Computed values

trigonal Ti₂VCu₃ [P3m1], at a pressure of 4 GPa by AM05 → mean density of states in a window of roughly ±0.2 eV centred on EF 0.898 states/eV per atom
TaBSn2 [P3m1] by rSCAN → formation enthalpy 0.51 eV per atom
tetragonal ordered Mg₀.₂Zn₀.₈O [I4̄], (001) biaxial strain, ε = +2% by MACE-MPA-0 (machine-learned potential) → strain energy 3.003 meV per atom, average in-plane stress (σxx + σyy)/2 (tensile > 0) 1.865 GPa
tetragonal LiCuO [I4/mmm] by MACE-MPA-0+D3(BJ) (machine-learned potential) → average volume per atom 11.3 Å³/atom [measured: volume = 11.50 Å³/atom (diffraction)]
orthorhombic Pb₂SbPO₆ [Pmm2] by MACE-MPA-0 (machine-learned potential) → average volume per atom 15.6 Å³/atom
trigonal Ta₃Mo₂CrN₆ [P3m1] by MACE-MPA-0 (machine-learned potential) → formation enthalpy -0.68 eV per atom
monoclinic ordered Mg₀.₅Zn₀.₅O [Pm], (001) biaxial strain, ε = -1% by DFT (PBE) → calculated direct band gap 2.250 eV [measured: Mg0.5Zn0.5O (alloy, P63mc): band gap = 4.5 eV (film)]
NiSnSe [P213] by DFT (PBE) → formation enthalpy -0.34 eV per atom
hcp Re [P63/mmc], +2% biaxial strain in the (11-20) plane by DFT (PBE) → strain along the (112̄0) plane normal -1.471 %
orthorhombic Cu₂ZnSiS₄, (001) biaxial strain, ε = -3.6% by DFT (PBEsol) → average volume per atom 16.8 Å³/atom [measured: unstrained Cu2ZnSiS4 (Pmn21): volume = 18.26 Å³/atom (296 K, diffraction)]
AlGaN2 [P3m1] by r2SCAN meta-GGA (remark: without LO-TO splitting) → ω_max(Γ) 720 cm-1
rhombohedral Na₂BiVO₆ [R3] by MACE-MPA-0 (machine-learned potential) → C44 25.31 GPa, Poisson's ratio (Voigt–Reuss–Hill average) 0.344, vL (polycrystal) 4.785 km/s, transverse acoustic velocity vT in polycrystalline form 2.331 km/s, ΘD (elastic) 336.3 K
Ni3CuAl [P213] by DFT (PBE) → average volume per atom 11.6 Å³/atom
delta-WN [P-6m2], -1.5% biaxial strain in the (11-20) plane, other dimensions held by SCAN → mean density of states in a window of roughly ±0.2 eV centred on EF 0.453 states/eV per atom, average Fermi velocity 7.781 10⁵ m/s, strain energy 15.70 meV per atom, average in-plane stress (σxx + σyy)/2 (tensile > 0) -16.76 GPa
tetragonal Ba₂AlSbO₆ [P4/mmm] by r²SCAN+D3(BJ)-ATM (remark: without LO-TO splitting) → ω_max(Γ) 686 cm-1
tetragonal Mg₄AlNbO₈ [I4̄] by DFT (PBE) → electron band mass 0.43 m_0